{"compound": "InGaAl2N4", "space_group": "I-42m", "method": "GGA-PBE", "calculated Eg (direct) [eV]": 1.779}
{"compound": "GaN", "system": "+1% isotropic strain within the (0001) plane", "method": "r²SCAN", "calculated Eg (direct) [eV]": 2.243, "measured": "unstrained GaN (wurtzite, P63mc): band gap = 3.42 eV (300 K)"}
{"compound": "Y2GaInN4", "space_group": "I-4m2", "method": "HSEsol", "calculated Eg (direct) [eV]": 2.561}
{"compound": "CdZn5S3Se3", "space_group": "P3m1", "system": "applied [1-100]–[11-20] shear of +2.25%", "method": "HSE06@PBE", "calculated Eg (direct) [eV]": 2.043}
{"compound": "Be5ZnO6", "space_group": "Cm", "method": "AM05", "calculated Eg (direct) [eV]": 4.640}
{"compound": "Ga2AlN3", "space_group": "Cm", "system": "-0.75% isotropic strain within the (001) plane", "method": "PBE0@PBE", "calculated Eg (direct) [eV]": 4.397, "measured": "Ga2AlN3 (alloy, P63mc): band gap = 4.09 eV (film, photoluminescence peak)"}
{"compound": "1T-HfS2", "method": "GW (G₀W₀@PBE)", "calculated Eg (direct) [eV]": 2.801}
{"compound": "MgSnO3", "space_group": "Pm-3m", "method": "DFT-LDA", "calculated Eg (direct) [eV]": 1.995}
{"compound": "Ta2O5", "space_group": "I4/mmm", "system": "at 1.5 GPa", "method": "HSE06@PBE", "calculated Eg (direct) [eV]": 3.467, "measured": "Ta2O5 (Amm2) at ambient pressure: band gap = 4.0 eV (powder, diffuse reflectance)"}
{"compound": "CsBrF", "space_group": "I4/mmm", "method": "optB88-vdW", "calculated Eg (direct) [eV]": 2.729}
{"compound": "Pb4Zn2SeTe5", "space_group": "Pm", "system": "-0.8% isotropic strain within the (010) plane", "method": "HSE06@PBE", "calculated Eg (direct) [eV]": 1.363}
{"compound": "Zn5SeTe4", "space_group": "Imm2", "system": "+1.5% isotropic strain within the (001) plane", "method": "r²SCAN", "calculated Eg (direct) [eV]": 1.568}
{"compound": "SnSe2", "system": "sheet, on the lattice of SnS2", "method": "GGA-PBE", "calculated Eg (direct) [eV]": 1.142}
{"compound": "BAlAsBi", "space_group": "R3m", "method": "HSE06@PBE", "calculated Eg (direct) [eV]": 0.892}
{"compound": "Ba2SrTi3O9", "space_group": "P4mm", "system": "+1.5% isotropic strain within the (100) plane", "method": "optB88-vdW", "calculated Eg (direct) [eV]": 2.357}
{"compound": "Ag2TaNbO6", "space_group": "R3", "method": "GGA-PBE", "calculated Eg (direct) [eV]": 2.092}